Calculated properties

[r2SCAN meta-GGA] Co2K5S6 (space group C2/m, monoclinic): formation energy = -0.98 eV per atom
[r2SCAN+U] F6ScV (space group Fm-3m, cubic) (remark: the magnetic order is undecided): magnetic moment = 0.00 μB per atom
[DFT (PBE)] BeC2N2Pt (space group R3m, rhombohedral), compare: mixture: volume in PBE = 10.83 Å³ per atom, formation energy in PBE = 0.013 eV per atom
[r2SCAN meta-GGA] CoFe2O8V3 (space group R-3m, rhombohedral): magnetic moment = 0.00 μB per atom
[r2SCAN meta-GGA] SbTeTi2 (space group P-3m1, trigonal): density = 6.32 g/cm³, energy above competing phases = 45 meV/atom, cohesive energy = 4.20 eV/atom, states at Fermi level = 0.67 per eV per atom
[r2SCAN linear response] RbFe2Te3 (space group Cmcm): magnon bandwidth by linear response = 261 meV, Curie-Weiss temperature by linear response = -930 K, magnon speed by linear response = 76.8 km/s
[HSEsol] PPdS (space group C2/c, monoclinic): formation energy = -0.60 eV per atom
[r2SCAN+D4] (C3H7N)(C2N2S4) (space group P1, triclinic): magnetic moment = 0.00 μB per atom
[r2SCAN+U] NiMo2O6 (space group P42/mnm): largest atomic moment = 1.67 μB
[r2SCAN+rVV10] CaSO4·2H2O (space group C2/c, monoclinic): volume = 10.0 Å³ per atom; vs experiment: volume 10.24 Å³/atom (diffraction)
[r2SCAN meta-GGA] Al2CePt2 (space group P4/nmm, tetragonal): formation energy = -1.17 eV per atom
[r2SCAN meta-GGA] Ag5GdMg4 (space group P4/m, tetragonal): magnetic moment = 0.79 μB per atom